Computed values

Re3Ir (Pm-3m) (biaxially strained by -1% in the (001) plane) was studied in r2SCAN, where its volume equals 14.4 Å³ per atom.

Within HSEsol, InBi (Fm-3m) is found to have a volume of 29.4 Å³ per atom. In experiments on InBi (P4/nmm), the volume is 29.88 Å³/atom (diffraction).